DFT results

Hf5SiN8 (F-43m), Al substituting for Hf (6-fold site), 10% Al by PBEsol (remark: doubtful: the moment doesn't fit the electron count, so bands are partly filled on this k-mesh) => net spin moment of the cell 0.667 μB, largest spin moment on one atom 0.065 μB
SnAlMg6 (No. 187) by PBE => volume 21.9 Å³/atom
4H-gallium selenide, ultrathin sheet, 3 ML by LDA => cleavage energy 0.14 J/m2
(101)-oriented Co2BaAs2 surface (No. 139), 3.7 Å slab by WC => net magnetic moment 0.38 μB/atom
4H-tin disulfide (No. 186) by LDA (VWN) => calculated band gap 1.08 eV; vs experiment: band gap = 2.22 eV (4-layer polytype, optical absorption)
AlIn6As4Sb3 (No. 44), silicon-for-arsenic substitution (SiAs) (site 2 of 4), 12.5% Si doping by LDA => lattice constant a 4.309 Å, lattice constant b 4.369 Å, lattice constant c 43.43 Å, mean distance from the doped site to its 4 nearest neighbours 2.557 Å, change in volume per atom -0.402 %
ordered Mg0.5Zn0.5O (No. 156), nitrogen-for-oxygen substitution (NO) (next to 3 Mg and 1 Zn), 16.7% N doping, +0.8% biaxial strain in the (0001) plane by PBE => lattice constant a 3.326 Å, lattice constant c 5.179 Å, mean distance from the doped site to its 4 nearest neighbours 2.028 Å, change in volume per atom 0.292 %
GaInO3 (No. 161) by PBEsol => shear modulus (Hill average) 75.55 GPa, Young's modulus (Hill average) 198.3 GPa, elastic constant C11 325.2 GPa, elastic constant C12 158.7 GPa, elastic constant C13 104.4 GPa, elastic constant C33 236.7 GPa
SnTiS2Se2 (No. 10), ultrathin sheet, 1L nanosheet by PBE+D3(BJ) => work function 5.82 eV
(11-20)-oriented Ge3C surface (No. 156), 3.6 Å slab by PET-OMat-S (machine-learned potential) => surface energy 0.38 J/m2
scacchite (MnCl2) (R-3m), sheet, 1 layer by LDA (remark: not the ground state) => net magnetic moment 1.67 μB/atom
ordered Mg0.25Zn0.75O (No. 8) by PBEsol+D3 => calculated widest gap near the Fermi level 1.286 eV, calculated gap between filled and empty levels 1.286 eV; vs experiment: Mg0.25Zn0.75O (alloy, P63mc): band gap = 3.83 eV (film, optical absorption)
Cr4AlCuS8 (No. 119), nickel-for-chromium substitution (NiCr), 1 out of 8 by r2SCAN (remark: doubtful: it includes the strain energy of another functional's geometry) => substitution energy 2.02 eV
(110)-oriented zinc germanate surface (No. 122), 5.0 Å slab by PBE => ionization energy 7.88 eV
rock-salt ZrN (Fm-3m), (001) surface, 9.2 Å film by revPBE => density of states within about 0.2 eV of the Fermi level 0.434 states/eV per atom
(100)-oriented bismuth selenide surface (No. 62), 5.8 Å slab by LDA => electron affinity 4.72 eV
Co2NiSi6 (I4/mmm), (101) surface, 14.8 Å film by PBEsol => density of states within about 0.2 eV of the Fermi level 0.349 states/eV per atom
ordered AgI0.75Br0.25 (No. 221) by PBEsol => volume 25.9 Å³/atom
dhcp Al (P63/mmc), (0001) surface, 6.9 Å film by r2SCAN => surface energy 0.87 J/m2; vs experiment: Al (Fm-3m): mean surface energy = 0.98 J/m² (solid-vapor surface)
PbSn2SSe2 (P3m1) by AM05 => calculated widest gap near the Fermi level 0.323 eV, calculated gap between filled and empty levels 0.323 eV
(001)-oriented scheelite-type calcium molybdate surface, 11.6 Å slab by MS2 (remark: doubtful: it includes the strain energy of another functional's geometry) => surface energy 0.51 J/m2
(100)-oriented D022 Ni3V surface, 3.5 Å slab by PBEsol => density of states within about 0.2 eV of the Fermi level 1.531 states/eV per atom
(001)-oriented Hf2N2O surface (No. 15), 9.6 Å slab by LAK => electron affinity 2.06 eV
NbAl12 (Im-3) by PBEsol (remark: without LO-TO splitting) => highest zone-center phonon frequency 334 cm-1
pyrite-type rhodium ditelluride by r2SCAN => lattice constant a 6.500 Å, density 8.660 g/cm³, mean distance to the nearest neighbour 2.684 Å, shortest distance between two atoms 2.684 Å; vs experiment: a = 6.441 Å (C2, low temperature form), density = 8.84 g/cm³ (pyrite, polycrystal)
Cu3SSe2 (Cmcm), P substituting for Se, 1 in 12 by PBEsol (remark: doubtful: it includes the strain energy of another functional's geometry) => substitution energy 0.31 eV
(11-20)-oriented Hg3S2Te surface (No. 156), 6.6 Å slab by PBEsol => electron affinity 4.49 eV
PbCdS2 (Pmn21), (100) surface, 7.7 Å film by PBEsol => surface energy 0.34 J/m2
SnZrSe4 (No. 164), bismuth-for-tin substitution (BiSn), 1 out of 4 by SevenNet-0+D3(BJ) (machine-learned potential) => substitution energy 0.67 eV
pyrite-type SiAs2 (Pa-3) by PBEsol => density of states within about 0.4 eV of the Fermi level 0.207 states/eV per atom
(11-20)-oriented Ni2AsBi surface (No. 187), 7.6 Å slab by PET-OMat-S (machine-learned potential) => surface energy 0.75 J/m2
Sc2SeTe2 (No. 166), ultrathin sheet, 1L nanosheet by optB88-vdW (remark: doubtful: it includes the strain energy of another functional's geometry) => formation energy -1.38 eV/atom